DFT results

The Ru$_\text{Co}$ defect in Heusler FeCo$_2$Si (sublattice concentration 1/16) was studied in SevenNet-0 (machine-learned potential), where its ΔE$_{sub}$ equals 0.17 eV.
The (11$\bar{2}$0) surface plane of ZnSe (zinc selenide) (R3m, no. 160) (t$_{film}$ = 6.0 Å) was studied in PET-MAD-S 1.6 (machine-learned potential), where its surface formation energy equals 0.44 J m⁻². Measurements on ZnSe (F-43m) find a surface energy of 0.6 J/m² ((110) face, fracture energy, fracture experiments).
Within r²SCAN, Os$_4$Sb$_4$TeS$_3$ (P1, no. 1) is found to have a harmonic mean of the directional hole effective masses of 0.814 m_0 and an energy relative to the composition-weighted average of OsSbTe and OsSbS in their P21/c forms of 50.37 meV per atom.
FeB (iron monoboride) (Cmcm, no. 63) was studied in r²SCAN, where its D(E) averaged from about 0.4 eV below to about 0.4 eV above E$_F$ equals 0.476 states/eV per atom, its spin polarisation near the Fermi level equals -48.74 % and its highest spin moment of any atom equals 2.050 μB. Experimentally, FeB (Pnma) has an ordered moment of 1.1 μB (for Fe, 4 K, magnetisation).